First-principles data

SbSeCl (P2₁/m), nanosheet, 1 monolayer
functional: EV93
theoretical minimum direct band gap: 1.673 eV

CuKTe, (112̄0) slab, ~11 Å thick, indexed on the ordered crystal's axes, outermost K replaced by Na
functional: DFT (r2SCAN)
theoretical minimum direct band gap: 1.611 eV

MgCdS2 (R3m), (11-20) surface, 8.1 Å film
functional: TASK
theoretical minimum direct band gap: 3.820 eV

InAl4As3Sb2 (Imm2), (010) surface, 8.4 Å film
functional: hybrid DFT (HSE06)
theoretical minimum direct band gap: 1.801 eV

ordered Ga₀.₇₅Al₀.₂₅P₀.₇₅As₀.₂₅(010) surface (Pmm2), 9.7 Å thick film
functional: DFT (r2SCAN)
theoretical minimum direct band gap: 1.707 eV

Li₂KSb (Pmmn)
functional: HISS+SOC
theoretical minimum direct band gap: 1.671 eV
mh* (harmonic average over directions): 0.385 m_0

Ag3AsS4 (I-42m), (100) surface, 11.3 Å film
functional: DFT-PBEsol
theoretical minimum direct band gap: 0.815 eV

Hg2SeTe (I-42d), (110) surface, 9.0 Å film
functional: rSCAN
theoretical minimum direct band gap: 0.902 eV

lithium hexafluorogermanate(101) surface (P4₂/mnm), 8.1 Å thick film
functional: HISS
theoretical minimum direct band gap: 10.15 eV

CaFAt (P4/nmm)
functional: HSE06+D3
theoretical minimum direct band gap: 4.157 eV

hafnium oxide(110) surface (Pca2₁), 7.2 Å thick film
functional: HISS
theoretical minimum direct band gap: 6.049 eV
experiment: bulk HfO2 (monoclinic, P21/c): smallest direct gap 5.61 eV (powder, 300 K, diffuse reflectance)

CdZn2S2Se (R3m), (11-20) surface, 3.9 Å film
functional: hybrid DFT (HSE06)
theoretical minimum direct band gap: 3.617 eV

cadmium cyanamide (R3̄m)
functional: HISS
theoretical minimum direct band gap: 4.337 eV

GeO (Pmn21)
functional: hybrid DFT (HSE06)
theoretical minimum direct band gap: 2.548 eV

Pb2AuI7 (P-1), (100) surface, 4.3 Å film
functional: hybrid DFT (HSE06)
theoretical minimum direct band gap: 1.627 eV

Cd₂MgCl₆ (C2/m), nanosheet, 1 monolayer
functional: HSE06+D3
theoretical minimum direct band gap: 5.642 eV

Ta₃O₇F(010) surface (Cmmm), 10.7 Å thick film
functional: r2SCAN+D3(BJ)
theoretical minimum direct band gap: 3.061 eV

CdO (P63/m)
functional: hybrid DFT (HSE06)
theoretical minimum direct band gap: 1.486 eV
experiment: CdO (Fm-3m): smallest direct gap 2.2 eV

ordered NbMoS₁.₅Se₂.₅ (Cm), nanosheet, 1 monolayer
functional: r2SCAN+rVV10
theoretical minimum direct band gap: 0.250 eV

SnBr2 (P63/m), (10-11) surface, 8.1 Å film
functional: DFT (r2SCAN)
theoretical minimum direct band gap: 3.259 eV
experiment: bulk SnBr2 (Pnma): band gap 3.4 eV

CuHgSI (Pna21), (010) surface, 12.5 Å film
functional: hybrid DFT (HSE06)
theoretical minimum direct band gap: 2.049 eV

LiF₂H (R3̄m)
functional: r2SCAN+D3(BJ)
theoretical minimum direct band gap: 9.216 eV

Cd₂PbSeTe₂(010) surface (Cm), 9.0 Å thick film
functional: HSE12s
theoretical minimum direct band gap: 2.079 eV

SrPb4Se5 (Immm), (010) surface, 12.2 Å film
functional: HSEsol
theoretical minimum direct band gap: 1.623 eV

barium hexaboride(311) surface (Pm3̄m), 5.1 Å thick film
functional: hybrid DFT (HSE06)
theoretical minimum direct band gap: 0.454 eV

AuYSrSe₃, (010) slab, ~8 Å thick, indexed on the ordered crystal's axes, outermost Se replaced by Te
functional: hybrid DFT (HSE06)
theoretical minimum direct band gap: 1.822 eV

ordered In₀.₄Ga₀.₂Al₀.₄As(010) surface (Imm2), 6.2 Å thick film
functional: hybrid DFT (HSE06)
theoretical minimum direct band gap: 1.293 eV

P₄N₆O(010) surface (Pnnm), 10.3 Å thick film
functional: TASK
theoretical minimum direct band gap: 3.592 eV

bismuth selenobromide (P6₃mc), nanosheet, 1 monolayer
functional: r2SCAN+D3(BJ)
theoretical minimum direct band gap: 2.308 eV
experiment: BiSeBr (Pnma): smallest direct gap 1.54 eV (film, room-temperature photoluminescence peak)

HgVO3 (P-1), sheet, 1 layer
functional: HSE06+D3(BJ)
theoretical minimum direct band gap: 3.414 eV
mh* (harmonic average over directions): 1.409 m_0

BiSb₃S₃Te₃ (Pm), nanosheet, 1 monolayer
functional: DFT (LDA)
theoretical minimum direct band gap: 1.001 eV

Ga₂SiS(110) surface (I4̄2d), 7.8 Å thick film
functional: hybrid DFT (HSE06)
theoretical minimum direct band gap: 1.840 eV